Simulation summary

Within r2SCAN, trigonal InBNSb in #156 (biaxial ε_∥ = +1.2%, (0001) plane) (remark: without LO-TO splitting) is found to have a maximum zone-center phonon frequency (no LO-TO splitting) of 838 cm^-1.
β-MnO2 in P42/mnm was studied in MACE-MPA-0 (machine-learned potential) (remark: not the ground state), where its volume per atom equals 9.8 Å³/atom. Experimentally, it has a volume of 9.30 Å³/atom (diffraction).
Within PBE, trigonal YLuO3 in #156 (biaxial ε_∥ = +1.2%, (0001) plane) is found to have a lowest zone-centre optic mode frequency (negative when imaginary) of 116.0 cm^-1, an average high-frequency dielectric constant of 4.373, a polarization-averaged long-wavelength refractive index of 2.091 and a Δn (n_e − n_o) of -0.031.
orthorhombic Ta3SbO10 in #25 was studied in PBE (remark: doubtful: it includes the strain energy of another functional's geometry), where its E_f equals -2.40 eV/atom.
tetragonal CdSnO2 in #99 (using the MgSnO2 cell parameters) was studied in PBE+D3(BJ), where its average nearest-neighbor distance equals 2.193 Å and its mean bond length between the Cd site and its 4 nearest neighbours equals 2.231 Å.
Within MACE-MPA-0 (machine-learned potential), tetragonal Sc5In2N7 in #139 (biaxial ε_∥ = -1%, (110) plane) is found to have a volume per atom of 11.8 Å³/atom.
FeCo3PdNi3 in P-4m2 was studied in PBEsol, where its calculated band gap equals 0.00 eV.
orthorhombic ordered Sn0.25Ge0.75O2 in #71 (+2.4% uniaxial deformation along [010]) was studied in rigid-ion Morse (force field), where its volume per atom equals 10.2 Å³/atom.
trigonal ordered Cd0.25Zn0.75S0.5Se0.5 in #156 (biaxial ε_∥ = -3.6%, (0001) plane) was studied in PBE, where its CBM effective mass equals 0.11 m_0.
Within PBEsol, a 2D sheet of CuO is found to have a vacuum work function of 5.03 eV.
Within PET-MAD-S 1.6 (machine-learned potential), Pb3HfSn2S9 in Cmmm is found to have an E_f of -0.58 eV/atom.
Within PBE, tetragonal Pb2GaSbO6 in #123 is found to have a volumetric mass density of 8.949 g cm⁻³, an average nearest-neighbor distance of 2.133 Å, a unit cell dimension a of 4.002 Å, a lattice parameter c of 8.132 Å and a mean bond length between the Pb site and its 12 nearest neighbours of 2.853 Å.